First-principles data

Formula & Space group & Case & Method & Remark & Result & experimental value \\
\hline
FeAu₂Ni & #123 & - & PET-OMat-S (machine-learned potential) & not the ground state & bulk elastic modulus 148 GPa & - \\
GaAlP2 & P3m1 & -1.5% uniaxial strain along [11-20] & DFT (PBE) & - & V/N 21 Å3/atom & - \\
HfZr3Se8 & Cmmm & - & DFT (PBEsol) & - & DOS near EF (about ±0.4 eV) 0.592 states/eV per atom & - \\
niobium & #139 & - & r²SCAN+rVV10 & - & V/N 18 Å3/atom & Nb (Im-3m): volume = 18.07 Å³/atom (diffraction) \\
hafnium oxide & #29 & -1.6% uniaxial strain along [010] & DFT (PBEsol) & - & maximum first-shell bond length around oxygen 2.218 Å; mean transverse normal strain 0.455 % & - \\
niobium diselenide & - & atomically thin sheet, +3% uniaxial strain along a shortest lattice vector & r2SCAN meta-GGA & - & calculated energy band gap 0.0 eV & - \\
ZrZnP & #189 & +2.4% uniaxial strain along [0001], other dimensions held & DFT (PBE) & - & ⟨dNN⟩ 2.556 Å; shortest Zn–neighbor distance in the first coordination shell 2.526 Å; maximum first-shell bond length around zinc 2.587 Å & - \\
SrAg₂ & #227 & - & DFT (PBE) & - & formation energy -0.2 eV/atom & - \\